ScGaYAlN4 (Pm)
functional: GGA-PBEsol
remark: doubtful
hole effective mass mh* harmonically averaged over directions: 1.237 m0

L12 Ni3Pd(1 1 1) surface, film thickness 6.3 Å
functional: WC
remark: doubtful: it includes the strain energy of another functional's geometry
surface formation energy: 2.24 J/m^2

ordered RuP0.5As0.5(1 0 0) surface (Pmn21), film thickness 9.6 Å
functional: GGA-PBEsol
surface formation energy: 1.61 J/m^2

Cu6BrF2I3 (P31m)
functional: GGA-PBE
remark: doubtful: it includes the strain energy of another functional's geometry
ΔHf: -0.35 eV per atom

Li3AgCl3Br(1 0 0) surface (I4mm), film thickness 5.2 Å
functional: GGA-PBE
IP: 6.36 eV

FeCo3PtNi3 (P-4m2)
functional: GGA-PBE
calculated E_gap: 0.00 eV

Co5Ge2Si3 (P4/mmm), (101) surface, 10.8 Å film
functional: GGA-PBEsol
surface formation energy: 1.54 J/m^2

NbS2 (P-3m1), sheet, 1 layer
functional: MACE-MPA-0 (machine-learned potential)
remark: doubtful: it includes the strain energy of another functional's geometry
ΔHf: -0.98 eV per atom

Sb2SeTe2 (R3m), ultrathin sheet, 2 ML
functional: HSE06@PBE
remark: doubtful
electron affinity: 4.72 eV

D022 titanium trialuminide(1 0 0) surface, film thickness 11.5 Å
functional: LDA
E_vac − EF: 4.43 eV

Ba2SrCl6 (P-62m)
functional: MACE-MPA-0 (machine-learned potential)
bulk elastic modulus: 33 GPa

GaAl2As2P(11-20) surface (P3m1), film thickness 7.9 Å
functional: PBEsol+D3(BJ)
electron affinity: 4.23 eV

Cd5S3Te2 (I-4m2)
functional: GGA-PBE
G_VRH: 15.15 GPa
E_VRH: 40.88 GPa
single-crystal elastic constant C11: 72.16 GPa
single-crystal elastic constant C12: 26.94 GPa
single-crystal elastic constant C13: 38.98 GPa

Mo (Im-3m), (110) surface, 6.6 Å film
functional: optB88-vdW
E_vac − EF: 4.94 eV
expt.: work function = 4.95 eV ((110) face)

ScCuOS (Pmm2), Zn_Cu, x_Zn = 12.5%
functional: GGA-PBE
cell length a: 3.745 Å
cell parameter along the b axis: 4.081 Å
c-axis lattice parameter: 3.964 Å
mean dopant–neighbour distance over the 4 closest atoms: 2.167 Å
relative change in volume per atom: 0.534 %

HfMoCN (P3m1), Zr_Hf, 1 out of 9
functional: GGA-PBE
density of electronic states g(E) within roughly 0.4 eV on either side of the Fermi level: 0.375 states/eV per atom

SrMg3Se4 (Pm-3m)
functional: rev-vdW-DF2
volume: 24.4 Å^3/atom

Sn3S4Se2 (Cm)
functional: HSE06@PBE
calculated lowest direct bandgap: 1.744 eV

TaWSe4 (C2/m), ultrathin sheet, 2 ML
functional: PBE+D3(BJ)
E_vac − EF: 5.32 eV

ordered Ga0.75Al0.25As0.25P0.5Sb0.25 (Pmm2)
functional: GGA-PBEsol
ΔHf: -0.30 eV per atom

Na7Al3O8 (P-1), neutral V_Al (site 1 of 3), cell size N_atoms = 36
functional: B3LYP+D4
calculated widest band gap in the vicinity of the Fermi level: 1.848 eV
calculated occupied-unoccupied gap: 1.359 eV
total spin magnetic moment of the cell: 3 Bohr magnetons
max. atomic spin moment ms: 0.842 Bohr magnetons

ordered CuGa0.5In0.5O2 (P-3m1), neutral Ga_Cu, 32-atom supercell, referenced to the pure elements
functional: PET-OMat-S (machine-learned potential)
energy of formation: 0.02 eV

ScSb3Te6, sheet
functional: GGA-PBEsol
remark: doubtful: it includes the strain energy of another functional's geometry
alloy formation energy referenced to the corresponding Sc2Te3 and Sb2Te3 sheets: -5.091 meV atom⁻¹

ordered Ge0.5Si0.5C(11-20) surface (R3m), H-passivated thin film, t = 9.5 Å
functional: HSE06@PBE
calculated E_gap: 3.06 eV

TiNbSi4 (Amm2)
functional: r²SCAN
volume: 14.5 Å^3/atom

ordered In0.625Ga0.25Al0.125Sb (Amm2)
functional: PET-OMat-S (machine-learned potential)
G_VRH: 20.47 GPa
E_VRH: 52.22 GPa
Voigt-Reuss-Hill Poisson ratio ν_VRH: 0.276
calculated Vickers hardness (empirical relation): 3.091 GPa

PtS2 (P-3m1), sheet, 2 layers
functional: LDA
calculated lowest direct bandgap: 1.102 eV

Sr2HfRuO6 (I4/m)
functional: rSCAN
magnetic moment per atom: 0.20 μB/atom

B2Te5(1 0 0) surface (I4/m), film thickness 16.0 Å
functional: GGA-PBE
surface formation energy: 0.17 J/m^2

In3AlGaN2As3(0 1 0) surface (Cm), film thickness 5.8 Å
functional: HSE03
calculated E_gap: 1.03 eV

Ti2Pt3Se10 (P-3m1)
functional: GFN1-xTB (tight binding)
density of electronic states g(E) within roughly 0.4 eV on either side of the Fermi level: 0.629 states/eV per atom

TaNbCoAl (F-43m), Mn_Nb, 1 out of 8
functional: LAK
density of electronic states g(E) within roughly 0.4 eV on either side of the Fermi level: 0.562 states/eV per atom
spin polarization P close to the Fermi level: -13.67 %
total spin magnetic moment of the cell: 24.36 Bohr magnetons
max. atomic spin moment ms: 1.697 Bohr magnetons